First-principles data

Rh₂S₃ (0001) in R3̄c, t_film = 5.3 Å by GGA-PBEsol → E_vac − EF 5.09 eV
NbB2, (11-20) film, about 9 Å thick, with Ta for the outermost Nb by optB86b-vdW → E_vac − EF 4.96 eV
Bi₂Cu₃ in P3̄m1, freestanding sheet, 1L by PBE+D3 → E_vac − EF 4.26 eV
CrNaSe₂, (112̄0)-cut slab, thickness ≈ 8 Å, indices referred to the ordered cell, Cu substituted for the outermost Na by GGA-PBE → E_vac − EF 5.00 eV
ordered Zr₀.₅Ti₀.₅Si (0 1 0) in Pmc2₁, t_film = 10.3 Å by BLYP → E_vac − EF 3.10 eV
BiPd₂SrP (1 1 0) in I4mm, t_film = 8.9 Å by r²SCAN+rVV10 (remark: doubtful: the cells may differ in a second way, such as a distortion that only some of them made, so their differences needn't come from the stated change) → E_vac − EF 3.70 eV
YBr in P-3m1, sheet, 1 layer by r²SCAN+SOC → E_vac − EF 4.51 eV
LaFeSi in P4/nmm, (100) surface, 12.1 Å film by GGA-PBEsol (remark: doubtful) → E_vac − EF 3.23 eV; vs experiment: LaFeSi (P4/nmm): work function = 3.2 eV (powder)
Nb in Im-3m, (110) surface, 6.9 Å film by GGA-PBE → E_vac − EF 4.67 eV; vs experiment: work function = 4.63 eV ((110) face)
Ga₈ZnPt (0 1 0) in C222, t_film = 5.8 Å by GGA-PBE → E_vac − EF 4.01 eV
Li2MgAg4Zn in R-3m, (10-10) surface, 5.3 Å film by GGA-PBE → E_vac − EF 3.77 eV
1T-CrTe₂ in P3̄m1, freestanding sheet, 4-layer slab by rev-vdW-DF2 → E_vac − EF 5.30 eV
NiTe, (101̄0)-cut slab, with a thickness of about 14 Å by PBE+D2 → E_vac − EF 4.60 eV
Al₅Cu₃Ag₂ (0 1 0) in C2/m, t_film = 8.3 Å by PBE+D3(BJ) → E_vac − EF 4.67 eV
epsilon-Ag3Sn in Pmmn, (100) surface, 9.6 Å film by r²SCAN+rVV10 (remark: doubtful) → E_vac − EF 4.56 eV
orthorhombic Cu2GeSe3 in Imm2, (100) surface, 8.1 Å film by r²SCAN → E_vac − EF 5.19 eV